Compound	Symmetry	Method	Remark	Result	observed
RhTi₃	Pm3̄n	r²SCAN+rVV10	the magnetic order is undecided	max. atomic moment 0.36 μ_B; magnetisation μ_0M 0.08 T; unsigned degree of spin polarisation at E_F 4 %; energy by which FM order is favored over the best competing order -2.5 meV per magnetic atom	-
CeMoBO6	P21/c	r²SCAN+U	the magnetic order is undecided	max. atomic moment 0.95 μ_B; magnetisation μ_0M 0.10 T; energy by which FM order is favored over the best competing order 0.0 meV per magnetic atom	-
MgSc	Fd3̄m	r²SCAN	the magnetic order is undecided	max. atomic moment 0.16 μ_B; magnetisation μ_0M 0.00 T; unsigned degree of spin polarisation at E_F 0.0 %; energy by which FM order is favored over the best competing order -4 meV per magnetic atom	-
RuOCl₂	Immm	rev-vdW-DF2	-	max. atomic moment 0.24 μ_B; magnetisation μ_0M 0.00 T; energy by which FM order is favored over the best competing order -6 meV per magnetic atom	-
Ba2MnZnSb2F2	P-4m2	r²SCAN	-	max. atomic moment 4.16 μ_B; magnetisation μ_0M 0.00 T; energy by which FM order is favored over the best competing order -151 meV per magnetic atom	-
Ti3B4H	R-3m	r²SCAN	the magnetic order is undecided	max. atomic moment 0.06 μ_B; magnetisation μ_0M 0.04 T; unsigned degree of spin polarisation at E_F 38 %; energy by which FM order is favored over the best competing order 0.0 meV per magnetic atom	-
Fe3Rh2Ge	P-3m1	r²SCAN+rVV10	-	max. atomic moment 3.21 μ_B; magnetisation μ_0M 1.51 T; unsigned degree of spin polarisation at E_F 12 %; energy by which FM order is favored over the best competing order 48 meV per magnetic atom	-
NiCaO₂	R3̄m	r²SCAN+U	-	max. atomic moment 1.70 μ_B; magnetisation μ_0M 0.00 T; energy by which FM order is favored over the best competing order -1.1 meV per magnetic atom	-
Cu₃YSr₂O₆	P4/mmm	r²SCAN+rVV10	-	max. atomic moment 0.22 μ_B; magnetisation μ_0M 0.00 T; unsigned degree of spin polarisation at E_F 0.0 %; energy by which FM order is favored over the best competing order -8.1 meV per magnetic atom	-
CrInGeS₄	P2/m	r²SCAN	-	max. atomic moment 2.68 μ_B; magnetisation μ_0M 0.00 T; energy by which FM order is favored over the best competing order -14 meV per magnetic atom	-
MgCu4Sn-type Ni₄MgPr	-	r²SCAN	4f moments left out	max. atomic moment 0.23 μ_B; magnetisation μ_0M 0.09 T; unsigned degree of spin polarisation at E_F 51 %; energy by which FM order is favored over the best competing order 6 meV per magnetic atom	-
VZn₂PO₆	R3	r²SCAN+U	the magnetic order is undecided	max. atomic moment 1.55 μ_B; magnetisation μ_0M 0.26 T; energy by which FM order is favored over the best competing order 0.0 meV per magnetic atom	-
Rh₄As	Cmmm	r²SCAN	the magnetic order is undecided	max. atomic moment 0.31 μ_B; magnetisation μ_0M 0.17 T; unsigned degree of spin polarisation at E_F 7 %; energy by which FM order is favored over the best competing order 2 meV per magnetic atom	-
MnCsSb	P4/nmm	r²SCAN+rVV10	-	max. atomic moment 4.28 μ_B; magnetisation μ_0M 0.00 T; energy by which FM order is favored over the best competing order -239 meV per magnetic atom	ordered moment 4.31 μB (powder, for Mn, 10 K, neutron diffraction)
NaSc4P4	I4/mmm	r²SCAN	-	max. atomic moment 0.04 μ_B; magnetisation μ_0M 0.03 T; unsigned degree of spin polarisation at E_F 59 %	-
EuGdAlO4	I4mm	r²SCAN	-	max. atomic moment 6.81 μ_B; magnetisation μ_0M 0.00 T; unsigned degree of spin polarisation at E_F 76 %	-